First-principles data

At the r2SCAN level, WV (space group P-3m1, #164) (3 + 3 superlattice) shows a resistivity ρ at 300 K of 9.5 μΩ cm. At the PBEsol level, GaAlCu6 (space group P-6m2, #187) shows a resistivity ρ at 300 K of 4.7 μΩ cm. At the r2SCAN level, TaTi5C6 (space group P-3m1) shows a resistivity ρ at 300 K of 19.6 μΩ cm. At the PBEsol level, GaSr2Ge (space group Amm2, #38) (remark: doubtful) shows a resistivity ρ at 300 K of 81.2 μΩ cm. According to r2SCAN, ZnRhIrSi (space group F-43m, #216) has a resistivity ρ at 300 K of 15.2 μΩ cm. According to PBEsol, IrYPO (space group P4/nmm, #129) has a resistivity ρ at 300 K of 41.0 μΩ cm. According to r2SCAN, GaAg3Ca2 (space group Cm, #8) has a resistivity ρ at 300 K of 33.3 μΩ cm. At the r2SCAN level, Al5Zn (space group P-6m2) shows a resistivity ρ at 300 K of 4.5 μΩ cm. According to PBEsol, PdHfTe4 (space group P-3m1, #164) has a resistivity ρ at 300 K of 38.1 μΩ cm. According to PBEsol, TaTiCN (space group Pmn21) has a resistivity ρ at 300 K of 26.9 μΩ cm. At the PBEsol level, Zn6Ru (space group Fm-3m, #225) shows a resistivity ρ at 300 K of 41.5 μΩ cm. At the r2SCAN level, MoTiSi4 (space group C2/m, #12) shows a resistivity ρ at 300 K of 15.0 μΩ cm. At the r2SCAN level, VAl (space group Cmmm) shows a resistivity ρ at 300 K of 12.3 μΩ cm. At the PBEsol level, AuScGe (space group P6_3mc, #186) (+0.5% uniaxial strain along [11-20]) (remark: doubtful) shows a resistivity ρ at 300 K of 52.5 μΩ cm. When unstrained AuScGe (P63mc) is measured, the resistivity is 60 μΩ cm (polycrystal, 300 K). According to PBEsol, InZr3Hf2 (space group P4/mmm, #123) has a resistivity ρ at 300 K of 55.9 μΩ cm. According to PBEsol, TiLuSi (space group P4/nmm, #129) has a resistivity ρ at 300 K of 48.4 μΩ cm. According to r2SCAN, Pt2NiNb (space group Pmmn, #59) has a resistivity ρ at 300 K of 19.4 μΩ cm. At the PBEsol level, W2N (space group Pmmn) shows a resistivity ρ at 300 K of 24.7 μΩ cm. Measurements on W2N (β, Fm-3m) find a resistivity of 71 μΩ cm (298 K). At the PBEsol level, Al3Au2IrTi2Hf (space group Amm2, #38) shows a resistivity ρ at 300 K of 78.8 μΩ cm. At the PBEsol level, Ir2Rh (space group Immm) shows a resistivity ρ at 300 K of 6.0 μΩ cm. According to r2SCAN, PdTiTe4 (space group P-3m1, #164) has a resistivity ρ at 300 K of 83.3 μΩ cm. According to PBEsol, ZrMoSi (space group Fmmm) has a resistivity ρ at 300 K of 49.1 μΩ cm. At the r2SCAN level, Ga2Zn2CaBa (space group P-3m1, #164) shows a resistivity ρ at 300 K of 35.5 μΩ cm. At the r2SCAN level, V3Cu2 (space group I4/mmm) shows a resistivity ρ at 300 K of 36.9 μΩ cm. At the r2SCAN level, Mo2Zr3 (space group R-3m, #166) (on the lattice of Ti3Mo2) shows a resistivity ρ at 300 K of 30.6 μΩ cm. According to PBEsol, TaAs (space group Immm, #71) (on the lattice of TaSi) has a resistivity ρ at 300 K of 35.5 μΩ cm. As measured, unstrained TaAs (I41md) has a resistivity of 35 μΩ cm (single crystal, 300 K). According to PBEsol, CuRh2 (space group I4/mmm, #139) has a resistivity ρ at 300 K of 12.7 μΩ cm. At the PBEsol level, CuTiP2 (space group P4/nmm) (on the lattice of CuZrP2) shows a resistivity ρ at 300 K of 39.7 μΩ cm. According to r2SCAN, ZrHf3C4 (space group Pmmm) (on the lattice of ZrNb3C4) has a resistivity ρ at 300 K of 11.1 μΩ cm. According to PBEsol, Ga2NiPd (space group P4/mmm, #123) has a resistivity ρ at 300 K of 24.2 μΩ cm. At the PBEsol level, Al5Pd (space group I4/mcm, #140) shows a resistivity ρ at 300 K of 13.6 μΩ cm. At the r2SCAN level, AlTaHf (space group Ima2, #46) (on the lattice of HfTaGa) shows a resistivity ρ at 300 K of 49.2 μΩ cm.